Calculated properties

According to HSE06, MgNbRuAl (No. 216) (remark: doubtful) has a reciprocal of the direction-averaged inverse hole effective mass of 0.531 m_e.

At the r2SCAN+SOC level, W18O49 (P2/m) (+1.5% biaxial strain in the (001) plane) shows a density of states within about 0.4 eV of the Fermi energy of 0.188 states/eV per atom, an elastic strain energy of 8.866 meV/atom and a mean in-plane normal stress in the tension-positive convention of 7.061 GPa.

At the r2SCAN level, Ba$_{3}$SrFe$_{2}$Se$_{9}$ (No. 156) (external pressure of 1.5 GPa) (remark: not the ground state) shows a cell volume per atom of 29 Å3/atom.

According to PBEsol, cubic perovskite SrSnO$_{3}$ (biaxially strained by -1.5% in the (111) plane) has a cell volume per atom of 13 Å3/atom. Measurements on unstrained SrSnO3 (Pnma) find a volume of 13.13 Å³/atom (diffraction).

According to r2SCAN+D4, C$_{10}$H$_{6}$N$_{2}$O$_{4}$ (No. 2) (external pressure of 4.5 GPa) has a calculated E$_{g}$ (direct) of 1.970 eV.

According to PET-OMAD-S (machine-learned potential), MgCu$_{5}$S$_{3}$Te$_{3}$ (No. 156) has a cell volume per atom of 21 Å3/atom.

At the rev-vdW-DF2 level, Pd8Si2Bi (C2/m) shows a density of states within about 0.4 eV of the Fermi energy of 0.405 states/eV per atom.

At the r2SCAN level, CuSiPS (No. 160) shows an electron effective mass m* of 0.33 m_e.

At the HSE06 level, wurtzite MnTe (No. 186) (biaxially strained by +2% in the (10$\bar{1}$0) plane) (remark: not the ground state) shows a net magnetic moment μ of 2.5 μB per atom.

According to optB88-vdW, Cd4SnSiO8 (P2/m) (at 4.5 GPa) has an electron effective mass m* of 0.15 m_e.

According to PBEsol+D3(BJ), Cd$_{2}$Zn$_{3}$SSe$_{4}$ (No. 160) has a calculated E$_{g}$ (direct) of 1.005 eV.

According to PBEsol, Cd4MgS5 (I-4m2) has an electron effective mass m* of 0.15 m_e.

According to RS-DDH, Li$_{2}$HfBr$_{6}$ (No. 162) has a calculated E$_{gap}$ of 5.1 eV.

At the MS1 level, CoAl$_{2}$SeO$_{8}$ (No. 65) (remark: doubtful: it includes the strain energy of another functional's geometry) shows a ΔH$_{f}$ of -1.8 eV per atom.

According to PBEsol, CuIrSnSe4 (Imma) has a ΔH$_{f}$ of -0.3 eV per atom.

At the PBEsol level, CoPt3 (Pm-3m) (spins parallel) shows a cell length a of 3.829 Å, a calculated density of 19.06 g/cm^3 and a mean nearest-neighbour distance of 2.707 Å. Measurements on CoPt3 (Cu3Au (L1_2) type, Pm-3m) find a = 3.831 Å (ordered at 700 C).